## CdHgSe$_2$ in P$\bar{4}$m2, under biaxial strain of -1% in the (001) plane
Stillinger-Weber (force field) results
lowest optical phonon at the zone centre (negative if imaginary): 82.46 cm⁻¹

## t-zirconium dioxide, +3% [110] uniaxial strain, lateral dimensions fixed
GGA-PBEsol results
lowest optical phonon at the zone centre (negative if imaginary): 62.48 cm⁻¹
mean electronic relative permittivity: 5.610
long-wavelength refractive index (mean over directions): 2.369
experiment: ZrO2 (tetragonal, P42/nmc): refractive index = 2.05 (film, visible region, approximate); unstrained ZrO2 (tetragonal, P42/nmc): electronic permittivity = 4.9 (average over directions)

## InGaTe2 in I4/mcm, +2.4% uniaxial strain along [001], other dimensions held
GGA-PBEsol results
lowest optical phonon at the zone centre (negative if imaginary): -41.53 cm⁻¹

## tantalum ditelluride in P6$_3$/mmc
vdW-DF-C09 results
lowest optical phonon at the zone centre (negative if imaginary): 29.90 cm⁻¹

## lanthanum scandate in P2$_1$/m
GGA-PBEsol results
lowest optical phonon at the zone centre (negative if imaginary): 104.1 cm⁻¹
mean electronic relative permittivity: 4.242
long-wavelength refractive index (mean over directions): 2.059
experiment: LaScO3 (Pnma): refractive index = 2.11 (film, ellipsometry at 400 nm)

## Sr$_2$MgWSe$_6$ in I4/m
PET-OMAD-S (machine-learned potential) results
lowest optical phonon at the zone centre (negative if imaginary): -79.81 cm⁻¹

## FeSi-type ruthenium monosilicide in P2$_1$3
r²SCAN results
lowest optical phonon at the zone centre (negative if imaginary): 164.8 cm⁻¹

## gray antimony (Sb), under biaxial strain of -1.2% in the (0001) plane
PET-OMat-S (machine-learned potential) results
lowest optical phonon at the zone centre (negative if imaginary): 118.8 cm⁻¹